DFT results

La7BiTi8Sb8O48 (space group P312) was studied in HSE06, where its average volume per atom equals 13.5 Å³/atom.
Within r2SCAN, lanthanum fluoride (space group P6₃/mmc) (non-spin-polarized) is found to have an average volume per atom of 13.7 Å³/atom. Experiment gives LaF3 (P63/mmc) a volume of 13.70 Å³/atom (diffraction).
Within r2SCANh, Al3BC (space group P63/mmc) is found to have an average volume per atom of 12.0 Å³/atom.
barium ferrate (space group Pnma) was studied in r2SCAN, where its average volume per atom equals 15.2 Å³/atom. Experiment gives BaFeO4 (Pnma) a volume of 15.08 Å³/atom (diffraction).
Bi₈Rh₅ (space group P1̄) was studied in r2SCAN+rVV10, where its average volume per atom equals 23.9 Å³/atom.
Within r2SCAN+rVV10, AlInMgS₄ (space group P4₁22) is found to have an average volume per atom of 20.4 Å³/atom.
Ni4CuZnSi7 (space group Imma) was studied in r2SCAN, where its average volume per atom equals 12.7 Å³/atom.
Within r2SCAN, Al₈Nb₃Ti (space group P4/mmm) is found to have an average volume per atom of 16.0 Å³/atom.
Ta4Co8Ga3Al (space group Pm-3m) was studied in r2SCAN, where its average volume per atom equals 12.9 Å³/atom.
Within r2SCAN, SrBa₂O₃ (space group Immm) is found to have an average volume per atom of 19.9 Å³/atom.
Na4HgTe2 (space group P4/mmm) was studied in r2SCAN, where its average volume per atom equals 29.7 Å³/atom.
Ir₂MnHf (space group Fm3̄m) was studied in r2SCAN, where its average volume per atom equals 15.9 Å³/atom.
Within r2SCAN, Ti₂MgN (space group P3̄m1) is found to have an average volume per atom of 14.6 Å³/atom.
Within r2SCAN+rVV10, MnGeO4 (space group Pnma) is found to have an average volume per atom of 9.5 Å³/atom.
AgCuPt₂Sr₅Sb₄Cl₂ (space group R3m) was studied in r2SCAN+rVV10, where its average volume per atom equals 27.1 Å³/atom.
IrBa₂O₃ (space group Immm) was studied in r2SCAN, where its average volume per atom equals 17.4 Å³/atom.
Ni₃CaO₆ (space group P6₃/m) was studied in r2SCAN+U, where its average volume per atom equals 11.7 Å³/atom.
Within r2SCAN, CuPt2S4 (space group Fd-3m) is found to have an average volume per atom of 17.7 Å³/atom.
Mo₂Ti₆N₉ (space group Immm) was studied in r2SCAN, where its average volume per atom equals 10.0 Å³/atom.
Within r2SCAN+rVV10, V₂SnBr₆ (space group P321) is found to have an average volume per atom of 29.2 Å³/atom.
Si₆P₂S₉ (space group P4̄3m) was studied in HSE06, where its average volume per atom equals 28.3 Å³/atom.
spinel V₂GaO₄ (space group Fd3̄m) was studied in PBEsol, where its average volume per atom equals 10.2 Å³/atom.
Bi₂GeO₈S (space group I4̄) was studied in HSE06, where its average volume per atom equals 12.3 Å³/atom.
Ir₂MgS₄ (space group Fd3̄m) was studied in r2SCAN, where its average volume per atom equals 18.7 Å³/atom.